{"formula": "tetragonal CoCu2SiTe4", "sg": "I-42m, #121", "xc": "PET-OMat-S (machine-learned potential)", "remark": "not the ground state", "cell volume per atom [Å3/atom]": 26}
{"formula": "glaserite-type V2HoK3O8", "xc": "PBE+U", "cell volume per atom [Å3/atom]": 17, "measured": "volume = 16.03 Å³/atom (293 K, diffraction)"}
{"formula": "Li2TaSbO6", "sg": "P4/m", "case": "at 6 GPa", "xc": "PET-OMAD-S (machine-learned potential)", "cell volume per atom [Å3/atom]": 11}
{"formula": "orthorhombic SnTiPb2O6", "sg": "Pmm2, #25", "case": "+1.5% equibiaxial strain in (001)", "xc": "DFT (LDA)", "cell volume per atom [Å3/atom]": 13}
{"formula": "PbSi5N8", "sg": "R-3m", "xc": "PET-OMat-S (machine-learned potential)", "cell volume per atom [Å3/atom]": 10}
{"formula": "monoclinic V2ZnO6", "sg": "C2/m, #12", "case": "+2.4% equibiaxial strain in (100)", "xc": "DFT-PBE", "remark": "doubtful: this method may have relaxed the cell to another structure than the given one", "cell volume per atom [Å3/atom]": 14, "measured": "unstrained V2ZnO6 (C2): volume = 11.07 Å³/atom (diffraction)"}
{"formula": "orthorhombic SnHfO4", "sg": "Cmmm, #65", "case": "+1% equibiaxial strain in (001)", "xc": "PET-OMAD-S (machine-learned potential)", "cell volume per atom [Å3/atom]": 12}
{"formula": "rocksalt InTe", "case": "under uniaxial strain of -3% in the [001] direction", "xc": "DFT-PBEsol", "cell volume per atom [Å3/atom]": 28, "measured": "unstrained InTe (Fm-3m): volume = 29.22 Å³/atom (diffraction)"}